Simulation summary

- SrMgZnSb2 [Cmc21]: PBEsol R(589 nm) 53.67 %, refractive index at 589 nm 5.617, extinction coefficient at 589 nm 2.171, refractive index at 193 nm 0.642, extinction coefficient at 193 nm 2.026
- A-type yttrium(III) oxide [P-3m1, trigonal]: HSE06 V/N 13 Å³ per atom [expt.: Y2O3 (Ia-3): volume = 14.90 Å³/atom (295 K, diffraction)]
- Sc2AuIn3 intermetallic [P3m1, trigonal]: LDA (remark: doubtful: it includes the strain energy of another functional's geometry) enthalpy of formation -0.6 eV per atom
- HgAsP [R3m]: SevenNet-0 (machine-learned potential) (remark: doubtful: it relaxed to a cell whose proportions differ from the given one's by over 8%) enthalpy of formation 0.0 eV per atom
- La9Co2Sn3 intermetallic [P-3m1, trigonal]: PBEsol density of states within about 0.4 eV of the Fermi energy 0.853 states/eV per atom
- V3Fe4 intermetallic [I4/mmm, tetragonal]: PBEsol+DMFT largest persistent d-electron local moment in the paramagnet 1.180 μB, highest instantaneous on-site magnetic moment of the d electrons 2.032 μB, quasiparticle mass enhancement 2.637
- Hf5Fe4Au intermetallic [P4/mmm, tetragonal]: MACE-MPA-0 (machine-learned potential) frequency of the lowest Γ-point optical mode (negative values denote imaginary frequencies) 29.87 cm⁻¹
- CO2 [P42/mnm]: PBEsol+D3(BJ) G_VRH 3.28 GPa, aggregate Young's modulus Y (VRH) 8.25 GPa, C11 7.00 GPa, C12 4.08 GPa, C13 5.34 GPa [expt.: CO2 (solid, Pa-3): Young's modulus = 13.12 GPa (80 K)]
- ZrAgZn intermetallic [P-62m, hexagonal]: PBEsol frequency of the lowest Γ-point optical mode (negative values denote imaginary frequencies) 72.42 cm⁻¹
- Hg6S5Te [R3, rhombohedral]: HSE06 calculated band gap Eg 0.3 eV
- Mg2Y2MnS6 (magnesium yttrium manganese sulfide) [C2/m, monoclinic]: rSCAN (remark: doubtful: it includes the strain energy of another functional's geometry) enthalpy of formation -1.9 eV per atom
- Cs2SH2Br4 [I4/mmm, tetragonal]: r²SCAN enthalpy of formation -0.7 eV per atom
- Ti2RuNiBi2 intermetallic [I-42d, tetragonal], -0.8% biaxial strain in the (001) plane: PET-MAD-S 1.6 (machine-learned potential) strain energy 1.622 meV per atom, average in-plane stress (tensile positive) -1.711 GPa
- BaTlO6I [P312, trigonal]: r²SCAN-L conduction-band effective mass 0.49 mₑ
- As2Te3 (arsenic(III) telluride) [C2/m, monoclinic]: rev-vdW-DF2 (remark: doubtful: it relaxed to a cell whose proportions differ from the given one's by over 8%) G_VRH 19.24 GPa, aggregate Young's modulus Y (VRH) 48.73 GPa, C11 79.14 GPa, C12 23.29 GPa, C13 18.89 GPa
- AgHgInTe3 (silver mercury indium telluride) [Cm, monoclinic], Cm order with 57% unlike pairs: TM (remark: doubtful: it includes the strain energy of another functional's geometry) E_rel (reference: Cm ordering, 71% unlike pairs) 9.164 meV per atom
- CoTa2O6 [P42/mnm]: PBE0 calculated band gap Eg 4.7 eV [expt.: band gap = 3.22 eV (trirutile, powder, UV-Vis diffuse reflectance)]
- SnSi5C6 [R3, rhombohedral], -2% uniaxial strain along [0001]: LDA directionally averaged hole effective mass (harmonic mean) 0.721 mₑ
- Cd5SSeTe3 [Cm, monoclinic], +4.5% biaxial strain in the (001) plane: Stillinger-Weber (force field) V/N 32 Å³ per atom
- Mg3LuTi2N3O3 [C2/m, monoclinic]: AM05 (remark: doubtful: it includes the strain energy of another functional's geometry) enthalpy of formation -2.2 eV per atom
- Zn2MoO4 [C2/c]: BEEF-vdW (remark: doubtful: it includes the strain energy of another functional's geometry) enthalpy of formation -1.5 eV per atom
- C2H12B2N2 [P2_1/c, monoclinic], at 2 GPa: ωB97X calculated minimum direct energy gap 12.95 eV
- Ir2AgZn5 intermetallic [I4/mmm, tetragonal], -1% uniaxial strain along [100]: r²SCAN unit-cell parameter c 7.450 Å, crystallographic density Dx 12.14 g cm⁻³, mean NN distance 2.689 Å, shortest Ir–neighbor distance in the first coordination shell 2.689 Å, longest center-to-vertex distance in the Ir coordination polyhedron 2.756 Å, average transverse strain 0.321 %
- La2YBiTe2 [Imm2], +2.4% uniaxial strain along [001], other dimensions held: LDA density of states within about 0.2 eV of the Fermi energy 0.528 states/eV per atom
- Ti4WCu3 intermetallic [P4/mmm, tetragonal]: r²SCAN magnetic moment per atom 0.3 μB per atom
- InSnBi intermetallic [I4mm, tetragonal]: MACE-MPA-0 (machine-learned potential) (remark: doubtful: it relaxed to a cell whose proportions differ from the given one's by over 8%) V/N 29 Å³ per atom
- Y2TiN3 (yttrium titanium nitride) [Cmmm, orthorhombic]: r²SCAN+SOC enthalpy of formation -1.8 eV per atom
- Pd2Co3Pt2Ni [I-4m2], +0.75% biaxial strain in the (100) plane: r²SCAN (remark: doubtful) strain energy 1.080 meV per atom
- TiMo3S6Te2 [P3m1, trigonal], +0.8% biaxial strain in the (0001) plane: BEEF-vdW V/N 21 Å³ per atom
- ordered Zr0.5Ti0.5Co [Fm-3m, cubic], -0.8% biaxial strain in the (111) plane: r²SCAN V/N 15 Å³ per atom
- akimotoite (MgSiO3) [R-3], +3% biaxial strain in the (11-20) plane: TASK median energy of optical transitions 15.97 eV
- cubic ScPb2TaO6 [Fm-3m]: HSE06 a-axis lattice constant 8.122 Å, crystallographic density Dx 9.127 g cm⁻³, mean NN distance 2.168 Å, closest interatomic contact involving lead 2.872 Å [expt.: a = 8.136 Å (powder X-ray diffraction)]